First-principles data

| compound | space group | theory | volume [Å³/atom] | expt. |
|---|---|---|---|---|
| simple hexagonal tin | - | DFT (r2SCAN) | 27.5 | Sn (I41/amd): volume 27.06 Å³/atom (298 K, diffraction) |
| B15 Ni8 O32 Tl1 | #1 | r2SCAN+U | 8.0 | - |
| Ga1 O1 Y3 | #63 | DFT (r2SCAN) | 21.1 | - |
| Ga16 Pd7 Zr6 | #225 | DFT (r2SCAN) | 16.5 | - |
| As2 B1 Rb3 | #15 | DFT (r2SCAN) | 34.9 | volume 34.62 Å³/atom (diffraction) |
| Fe1 Ga3 Sc1 | #221 | DFT (r2SCAN) | 15.6 | - |
| Sb2 Sn1 Te4 | #166 | r2SCAN+rVV10 | 32.5 | volume 31.94 Å³/atom (diffraction) |
| Ca3UO6 | R-3 | DFT (r2SCAN) | 15.2 | Ca3UO6 (P21): volume 14.16 Å³/atom (diffraction) |